- Fe2Pt3Ni intermetallic (P4/mmm, tetragonal), (1 0 1) face, film thickness 10.4 Å: HISS theoretical band gap 0.0 eV
- PdFe4Ni2 intermetallic (P-1, triclinic): DFT-PBEsol theoretical band gap 0.0 eV
- Au3Ag4 intermetallic (C2/m, monoclinic): DFT-HSE06 theoretical band gap 0.0 eV
- C14 HfFe2, (10-10) face, film thickness 4.2 Å: DFT-r2SCAN theoretical band gap 0.0 eV
- W4Pt5Cu intermetallic (P4/mmm, tetragonal), (1 1 0) face, film thickness 7.7 Å: DFT-PBEsol theoretical band gap 0.0 eV
- gadolinium copper sulfide (GdCuS2) (P21/c, monoclinic), (1 1 0) face, film thickness 9.3 Å: HSE12s theoretical band gap 2.2 eV
- Hf2V3Fe intermetallic (P63/mmc, hexagonal): BEEF-vdW theoretical band gap 0.0 eV
- PdAg5Sn2 intermetallic (P3m1, trigonal): DFT-r2SCAN theoretical band gap 0.0 eV
- Ba2InO3Br (P4/nmm), (100) surface, 8.5 Å film: DFT-HSE06 theoretical band gap 2.7 eV
- sodium silver chloride (NaAg4Cl5) (I4/mmm, tetragonal), (1 0 0) face, film thickness 7.7 Å: mTASK theoretical band gap 3.2 eV
- DyPd2In (Fm-3m): OFR2 theoretical band gap 0.0 eV
- manganese gold carbide (Mn2AuC) (R-3m, rhombohedral), (11-20) face, film thickness 7.2 Å: HSE03 theoretical band gap 0.0 eV
- Sc2PSb (P4/mmm): r2SCAN+SOC theoretical band gap 0.0 eV
- cesium hafnium telluride (CsHfTe2) (R3m, rhombohedral): DFT (LDA) theoretical band gap 0.0 eV
- Ni2SeS3 (P-3m1, trigonal): HISS theoretical band gap 0.0 eV
- La2RhSn4 intermetallic (Amm2, orthorhombic): HISS theoretical band gap 0.0 eV
- strontium copper chromium arsenide (SrCuCrAs2) (I-4m2, tetragonal): DFT-HSE06 theoretical band gap 0.0 eV
- InTe (R-3m): HSEsol theoretical band gap 0.9 eV; vs experiment: InTe (I4/mcm): band gap = 0.22 eV (polycrystal, optical absorption)
- ruthenium platinum phosphide (RuPtP) (F-43m, cubic), (1 1 0) face, film thickness 3.9 Å: r2SCAN+SOC theoretical band gap 0.0 eV
- potassium thallium iron oxide (K2TlFeO4) (I-4, tetragonal): PBEsol0 (remark: not the ground state) theoretical band gap 2.6 eV
- Au5Ag6Ga intermetallic, (001)-cut slab, ~12 Å thick ({110} of the parent tetragonal lattice), outermost Ag replaced by In: DFT-r2SCAN theoretical band gap 0.0 eV
- ZrTiSn intermetallic (P4/nmm, tetragonal), (1 0 0) face, film thickness 9.9 Å: HSE12 theoretical band gap 0.0 eV
- cesium telluride (Cs2Te3) (Cmc21, orthorhombic), (1 1 0) face, film thickness 6.9 Å: HSE06@PBE theoretical band gap 1.9 eV
- iridium cobalt silicide (IrCo3Si2) (Pmc21, orthorhombic): PBEsol+DMFT theoretical band gap 0.0 eV
- yttrium scandium indium nitride (YScIn2N4) (P4mm, tetragonal), (1 1 0) face, film thickness 7.0 Å: DFT-PBEsol theoretical band gap 0.6 eV
- Ca3Pd2 intermetallic (P4/mbm, tetragonal), (1 0 0) face, film thickness 15.4 Å: DFT-HSE06 theoretical band gap 0.0 eV
- Sc4RhAg3 intermetallic (P4/mmm, tetragonal): DFT-PBEsol theoretical band gap 0.0 eV
- Cs2AgAuTe2 (P-6m2): DFT-PBEsol theoretical band gap 0.0 eV
- lanthanum copper tin antimonide (LaCu2SnSb) (P4/nmm, tetragonal), (1 1 0) face, film thickness 6.6 Å: DFT-HSE06 theoretical band gap 0.0 eV
- Zr2CuZn6 intermetallic (P-3m1, trigonal): DFT-HSE06 theoretical band gap 0.0 eV
- CsBeBr3 (Cmc21), (010) surface, 7.1 Å film: N12-SX theoretical band gap 5.7 eV
- Ti4GeN2O (Amm2, orthorhombic): DFT-HSE06 theoretical band gap 0.0 eV